{"compound": "MoWO6", "space_group": "P4mm, #99", "system": "under biaxial strain of -1% in the (001) plane", "method": "r2SCAN", "computed smallest direct gap [eV]": 0.468}
{"compound": "Rb4NaInLi2Te4", "space_group": "I-42m, #121", "method": "WC", "hole mass (harmonic mean over directions) [m_e]": 0.671}
{"compound": "C8H8Br4", "space_group": "P21/c, #14", "system": "under biaxial strain of +0.75% in the (001) plane", "method": "rVV10", "hole mass (harmonic mean over directions) [m_e]": 1.475, "energy relative to the unstrained cell [meV/atom]": 0.122, "mean in-plane stress, positive in tension [GPa]": 0.202}
{"compound": "FeNi4", "space_group": "I4/m, #87", "method": "PBEsol+DMFT", "computed band gap [eV]": 0.0}
{"compound": "Mg3ZnV2O8", "space_group": "R-3m, #166", "system": "+2.4% uniaxial deformation along [0001]", "method": "r2SCAN", "volume [Å³/atom]": 10}
{"compound": "Al8AsPS4", "space_group": "Amm2, #38", "method": "PBEsol", "density of states within about 0.4 eV of the Fermi level [states/eV per atom]": 0.234}
{"compound": "Zn2SSe", "space_group": "Cm, #8", "system": "+1% [100] uniaxial strain, lateral dimensions fixed", "method": "Stillinger-Weber (force field)", "energy relative to the unstrained cell [meV/atom]": 0.755, "uniaxial stress, positive in tension [GPa]": 1.137}
{"compound": "BaMoS3", "space_group": "Pm-3m, #221", "method": "PBEsol", "remark": "doubtful", "shear modulus (Hill average) [GPa]": 37.75, "Young's modulus (Hill average) [GPa]": 100.3, "elastic constant C11 [GPa]": 146.1, "elastic constant C12 [GPa]": 73.58, "Poisson's ratio (Hill average)": 0.329, "longitudinal speed of sound in a polycrystal [km/s]": 5.378}
{"compound": "SnSi6C3Ge4", "space_group": "Cm, #8", "method": "PET-OMat-S (machine-learned potential)", "formation energy [eV/atom]": 0.2}
{"compound": "WB2", "space_group": "R-3m, #166", "method": "RPA@r²SCAN", "formation energy [eV/atom]": -0.3}
{"compound": "TiPt2S5Se", "space_group": "Cm, #8", "method": "HSE06+D3(BJ)", "computed band gap [eV]": 1.3}
{"compound": "Zn2SnAs3", "space_group": "Cm, #8", "system": "Cm-ordered", "method": "HSE06", "remark": "doubtful: it includes the strain energy of another functional's geometry", "energy relative to the Cc order [meV/atom]": 6.046}
{"compound": "COTe", "space_group": "R3m", "method": "r2SCAN", "hole mass (harmonic mean over directions) [m_e]": 1.863}
{"compound": "BaMg2Si2O7", "space_group": "C2/c, #15", "system": "under biaxial strain of +3% in the (001) plane", "method": "rigid-ion Morse (force field)", "lowest optical phonon at the zone centre (negative if imaginary) [cm⁻¹]": 44.80}
{"compound": "MgIrRhAl", "space_group": "F-43m, #216", "system": "under biaxial strain of +3% in the (001) plane", "method": "SCAN", "volume [Å³/atom]": 14}
{"compound": "VWZn", "space_group": "P3m1, #156", "system": "under biaxial strain of -2% in the (11-20) plane", "method": "SevenNet-0 (machine-learned potential)", "volume [Å³/atom]": 14}
{"compound": "Sr3MgFe2O9", "space_group": "P-3m1", "method": "PBEsol", "volume [Å³/atom]": 11}
{"compound": "Mg2Ni3Si Laves phase", "method": "HSE06", "remark": "doubtful: it includes the strain energy of another functional's geometry", "formation energy [eV/atom]": -0.5}
{"compound": "Ti2Nb3Co5", "space_group": "P4/mmm, #123", "method": "r²SCAN+rVV10", "volume [Å³/atom]": 13}
{"compound": "MnB2", "space_group": "P6/mmm, #191", "method": "vdW-DF2", "density of states within about 0.4 eV of the Fermi level [states/eV per atom]": 0.241, "largest spin moment on one atom [μB]": 2.318, "experiment": "ordered moment 2.6 μB (powder, for Mn, neutron diffraction)"}
{"compound": "PbFI", "system": "sheet, -1% uniaxial strain in its plane, at right angles to a shortest lattice vector", "method": "LDA", "lowest optical phonon at the zone centre (negative if imaginary) [cm⁻¹]": 42.28}
{"compound": "ScNbMnFe", "space_group": "F-43m", "method": "PBEsol+DMFT", "computed band gap [eV]": 0.0}
{"compound": "AgCd2AlSe4", "space_group": "P1, #1", "system": "P1 configuration, 58% heteroatomic pairs", "method": "PET-OMat-S (machine-learned potential)", "shear modulus (Hill average) [GPa]": 14.66, "Young's modulus (Hill average) [GPa]": 39.17, "highest zone-centre vibration of the computed cell [cm⁻¹]": 351.2, "energy relative to the Cm order [meV/atom]": -10.67, "Poisson's ratio (Hill average)": 0.337, "longitudinal speed of sound in a polycrystal [km/s]": 3.423}
{"compound": "SO2", "space_group": "I41/amd, #141", "method": "HSE06+D3(BJ)", "remark": "doubtful: it includes the strain energy of another functional's geometry", "energy relative to the Aea2 structure [meV/atom]": 1352}
{"compound": "KNbO3", "space_group": "Pm-3m, #221", "system": "under 16 GPa", "method": "PBEsol", "remark": "doubtful", "hole mass (harmonic mean over directions) [m_e]": 1.361}
{"compound": "ReMoS2Se2", "space_group": "R3m, #160", "method": "rev-vdW-DF2", "formation energy [eV/atom]": -0.6}
{"compound": "Fe7Ni", "space_group": "Fm-3m, #225", "method": "SevenNet-l3i5 (machine-learned potential)", "remark": "not the ground state; without LO-TO splitting", "highest zone-center phonon frequency [cm-1]": 276}
{"compound": "NbZrVS6", "space_group": "P3m1, #156", "method": "HSE06", "net magnetic moment [μB/atom]": 0.1}
{"compound": "TiPdGe", "space_group": "Pnma, #62", "system": "under biaxial strain of -1.5% in the (100) plane", "method": "r2SCAN", "density of states within about 0.4 eV of the Fermi level [states/eV per atom]": 0.384, "energy relative to the unstrained cell [meV/atom]": 6.645, "mean in-plane stress, positive in tension [GPa]": -4.569}
{"compound": "Sr3LaRuZnO8", "space_group": "Amm2, #38", "method": "r2SCAN", "net magnetic moment [μB/atom]": 0.2}
{"compound": "Ca4NiSe6", "space_group": "R-3c", "method": "HSE06", "computed smallest direct gap [eV]": 0.549}
{"compound": "FeSb2O6", "space_group": "P-31c, #163", "method": "MACE-MPA-0 (machine-learned potential)", "shear modulus (Hill average) [GPa]": 77.40, "Young's modulus (Hill average) [GPa]": 201.1, "highest zone-centre vibration of the computed cell [cm⁻¹]": 654.6, "energy relative to the P-31m order with 67% unlike pairs [meV/atom]": 57.33, "Poisson's ratio (Hill average)": 0.299, "longitudinal speed of sound in a polycrystal [km/s]": 6.579}